DFT results

## OsW23N48 (space group C222)
r²SCANh results
remark: the magnetic order is undecided
maximum local magnetic moment: 0.34 μ_B
magnetic polarization J: 0.01 T

## Zr2MoAl3 (space group P4/mmm)
DFT-r2SCAN results
maximum local magnetic moment: 0.91 μ_B
magnetic polarization J: 0.00 T
magnitude of the spin polarization at the Fermi level: 0.00 %
FM stabilisation energy against the most favourable competing order: -31 meV per magnetic atom

## OsIr3Al5 (space group I4mm)
DFT-r2SCAN results
remark: the magnetic order is undecided
maximum local magnetic moment: 0.26 μ_B
magnetic polarization J: 0.00 T
magnitude of the spin polarization at the Fermi level: 0.00 %
FM stabilisation energy against the most favourable competing order: 0.0 meV per magnetic atom

## Sr2Ce2O5 (space group Cmcm)
r²SCANh results
remark: the magnetic order is undecided
maximum local magnetic moment: 0.93 μ_B
magnetic polarization J: 0.15 T
FM stabilisation energy against the most favourable competing order: -1 meV per magnetic atom

## Gd12Al17Si3O45N3 (space group P1)
DFT-r2SCAN results
remark: the magnetic order is undecided
maximum local magnetic moment: 6.87 μ_B
magnetic polarization J: 0.18 T
FM stabilisation energy against the most favourable competing order: -1 meV per magnetic atom

## CoRuPd (space group R-3m)
DFT-r2SCAN results
maximum local magnetic moment: 2.06 μ_B
magnetic polarization J: 0.00 T
magnitude of the spin polarization at the Fermi level: 0.00 %
FM stabilisation energy against the most favourable competing order: -30 meV per magnetic atom

## Sr3Cu3Mn2O4S3 (space group Pmm2)
DFT-r2SCAN results
maximum local magnetic moment: 3.61 μ_B
magnetic polarization J: 0.00 T
magnitude of the spin polarization at the Fermi level: 18 %
FM stabilisation energy against the most favourable competing order: -36 meV per magnetic atom

## La3O3(O2)2 (space group C2/m)
DFT-r2SCAN results
remark: the magnetic order is undecided
maximum local magnetic moment: 0.37 μ_B
magnetic polarization J: 0.08 T
FM stabilisation energy against the most favourable competing order: 0.0 meV per magnetic atom

## NiPt (space group R-3m)
DFT-r2SCAN results
maximum local magnetic moment: 1.02 μ_B
magnetic polarization J: 0.50 T
magnitude of the spin polarization at the Fermi level: 41 %
FM stabilisation energy against the most favourable competing order: 115 meV per magnetic atom
observed: Ni0.5Pt0.5 (alloy, Fm-3m): ordered moment 0.28 μB (for Ni, magnetic diffuse neutron scattering); NiPt (disordered, Fm-3m): saturation moment per atom 0.25 μB (disordered, vibrating sample magnetometer)

## Rh2CoSi (space group Fm-3m)
DFT-r2SCAN results
maximum local magnetic moment: 2.04 μ_B
magnetic polarization J: 0.66 T
magnitude of the spin polarization at the Fermi level: 18 %
FM stabilisation energy against the most favourable competing order: 99 meV per magnetic atom

## KSc3Zr2S6 (space group R-3m)
DFT-r2SCAN results
maximum local magnetic moment: 0.23 μ_B
magnetic polarization J: 0.00 T
magnitude of the spin polarization at the Fermi level: 0.00 %
FM stabilisation energy against the most favourable competing order: -5 meV per magnetic atom

## ScZr2Co4Ge2Si2 (space group Immm)
DFT-r2SCAN results
maximum local magnetic moment: 0.96 μ_B
magnetic polarization J: 0.00 T
magnitude of the spin polarization at the Fermi level: 0.00 %
FM stabilisation energy against the most favourable competing order: -7 meV per magnetic atom

## FeIr4 (space group I4/m)
DFT-r2SCAN results
maximum local magnetic moment: 3.19 μ_B
magnetic polarization J: 0.00 T
magnitude of the spin polarization at the Fermi level: 0.00 %
FM stabilisation energy against the most favourable competing order: -24 meV per magnetic atom

## Ni15MnO16 (space group Immm)
r²SCAN+U results
maximum local magnetic moment: 4.14 μ_B
magnetic polarization J: 0.00 T
FM stabilisation energy against the most favourable competing order: -105 meV per magnetic atom

## BaVO3 (space group P1)
r²SCAN+U results
maximum local magnetic moment: 1.40 μ_B
magnetic polarization J: 0.00 T
FM stabilisation energy against the most favourable competing order: -5 meV per magnetic atom

## Ta3Co2OsN (space group Fd-3m)
DFT-r2SCAN results
maximum local magnetic moment: 1.12 μ_B
magnetic polarization J: 0.00 T
magnitude of the spin polarization at the Fermi level: 0.00 %
FM stabilisation energy against the most favourable competing order: -29 meV per magnetic atom

## Ba3Ni17Ga10 (space group P-3m1)
DFT-r2SCAN results
remark: the magnetic order is undecided
maximum local magnetic moment: 0.07 μ_B
magnetic polarization J: 0.00 T
magnitude of the spin polarization at the Fermi level: 0.00 %
FM stabilisation energy against the most favourable competing order: 1 meV per magnetic atom

## Cu2Ni2VW3O16 (space group P1)
DFT-r2SCAN results
remark: the magnetic order is undecided
maximum local magnetic moment: 1.64 μ_B
magnetic polarization J: 0.04 T
magnitude of the spin polarization at the Fermi level: 12 %
FM stabilisation energy against the most favourable competing order: -21.3 meV per magnetic atom

## Sr24MoSi7O8 (space group Pm)
r²SCAN+rVV10 results
maximum local magnetic moment: 4.13 μ_B
magnetic polarization J: 0.00 T
FM stabilisation energy against the most favourable competing order: -160 meV per magnetic atom

## GdIn17As6TeSe35 (space group P1)
r²SCAN+rVV10 results
remark: the magnetic order is undecided
maximum local magnetic moment: 6.98 μ_B
magnetic polarization J: 0.05 T
FM stabilisation energy against the most favourable competing order: 0.0 meV per magnetic atom

## orthorhombic NdNiO3
r²SCAN+U results
remark: 4f moments left out
maximum local magnetic moment: 1.42 μ_B
magnetic polarization J: 0.21 T
magnitude of the spin polarization at the Fermi level: 100 %
FM stabilisation energy against the most favourable competing order: 38 meV per magnetic atom
observed: ordered moment 0.8 μB (perovskite, for Nd, 0.2 K, small-moment Nd site)

## Cr2B9P13 (space group P3m1)
DFT-r2SCAN results
maximum local magnetic moment: 0.62 μ_B
magnetic polarization J: 0.00 T
magnitude of the spin polarization at the Fermi level: 0.00 %
FM stabilisation energy against the most favourable competing order: -4 meV per magnetic atom

## 1T-VCl2
r²SCAN+rVV10 results
maximum local magnetic moment: 2.42 μ_B
magnetic polarization J: 0.00 T
FM stabilisation energy against the most favourable competing order: -57 meV per magnetic atom

## brownmillerite Ca2FeAlO5
r²SCAN+U results
maximum local magnetic moment: 3.71 μ_B
magnetic polarization J: 0.00 T
FM stabilisation energy against the most favourable competing order: -107.6 meV per magnetic atom